Within HSE, K2S5 (space group P2_12_12_1) is found to have an electronic permittivity of 3.93, a refractive index of 1.98, a birefringence of 0.120, a reflectance below the gap of 0.108 and an electronic polarisability of 21.0 Å³ per formula unit.
Measurements on CoCO3 (R-3c) find a refractive index of 1.855 (at 589 nm, in the basal plane) and a size of the birefringence of 0.254 (sphaerocobaltite). Within HSE, CoCO3 (space group R-3c) is found to have an electronic permittivity of 3.28, a refractive index of 1.81, a birefringence of 0.225, a reflectance below the gap of 0.083 and an electronic polarisability of 4.83 Å³ per formula unit.
BiCO3F (space group P-62m) was studied in HSE, where its electronic permittivity equals 3.97, its refractive index equals 1.99, its birefringence equals 0.215, its reflectance below the gap equals 0.110 and its electronic polarisability equals 8.39 Å³ per formula unit.
Within HSE, VSrO3Cl (space group Pnma) is found to have an electronic permittivity of 3.70, a refractive index of 1.92, a birefringence of 0.266, a reflectance below the gap of 0.100 and an electronic polarisability of 10.5 Å³ per formula unit.
SnCaF6 (space group R-3) was studied in r²SCAN, where its electronic permittivity equals 1.92, its ionic permittivity equals 2.75, its refractive index equals 1.38, its birefringence equals 0.005, its reflectance below the gap equals 0.026 and its electronic polarisability equals 7.65 Å³ per formula unit.
PdNiCsF5 (space group Imma) was studied in HSE, where its electronic permittivity equals 2.61, its refractive index equals 1.62, its birefringence equals 0.043, its reflectance below the gap equals 0.055 and its electronic polarisability equals 10.7 Å³ per formula unit.
Within HSE, Zn2CdMg2Te5 (space group I-4m2) is found to have an electronic permittivity of 6.21, a refractive index of 2.49, a birefringence of 0.028, a reflectance below the gap of 0.183 and an electronic polarisability of 47.7 Å³ per formula unit.
Bi2Ca2O7 (space group Imma) was studied in r²SCAN (remark: has imaginary modes), where its electronic permittivity equals 4.84, its refractive index equals 2.20, its birefringence equals 0.085, its reflectance below the gap equals 0.141, its electronic polarisability equals 20.8 Å³ per formula unit and its highest polar longitudinal frequency equals 721 cm-1.
K2AgTaS4 (space group Fddd) was studied in r2SCAN and r2SCAN+rVV10 (remark: has imaginary modes), where its electronic permittivity equals 4.03, its refractive index equals 2.01, its birefringence equals 0.275, its reflectance below the gap equals 0.112, its electronic polarisability equals 25.9 Å³ per formula unit and its highest polar longitudinal frequency equals 428 cm-1.
H6O2ZrF6 (space group C2/c) was studied in r2SCAN and r2SCAN+rVV10, where its electronic permittivity equals 2.25, its ionic permittivity equals 5.38, its refractive index equals 1.50, its birefringence equals 0.051, its reflectance below the gap equals 0.040 and its electronic polarisability equals 9.48 Å³ per formula unit.
Within HSE, TiMn2O6 (space group P-31m) is found to have an electronic permittivity of 7.55, a refractive index of 2.75, a birefringence of 0.147, a reflectance below the gap of 0.218 and an electronic polarisability of 14.0 Å³ per formula unit.
Within r²SCAN, MgV2O6 (space group C2/m) is found to have an electronic permittivity of 3.89, an ionic permittivity of 7.45, a refractive index of 1.97, a birefringence of 0.307, a reflectance below the gap of 0.107 and an electronic polarisability of 13.6 Å³ per formula unit.
Within HSE, CaP2N4 (space group Cc) is found to have an electronic permittivity of 4.01, a refractive index of 2.00, a birefringence of 0.028, a reflectance below the gap of 0.112 and an electronic polarisability of 9.75 Å³ per formula unit.
Within HSE, Se2S (space group C2) is found to have an electronic permittivity of 7.29, a refractive index of 2.70, a birefringence of 0.821, a reflectance below the gap of 0.211 and an electronic polarisability of 12.6 Å³ per formula unit.
Within r2SCAN+U and HSE06, FeP4O11 (space group P-1) is found to have an electronic permittivity of 2.51, an ionic permittivity of 2.78, a refractive index of 1.58, a birefringence of 0.013, a reflectance below the gap of 0.051 and an electronic polarisability of 16.3 Å³ per formula unit.
MgS2 (space group Pa-3) was studied in HSE, where its electronic permittivity equals 4.99, its refractive index equals 2.23, its birefringence equals 0.000, its reflectance below the gap equals 0.145 and its electronic polarisability equals 7.76 Å³ per formula unit.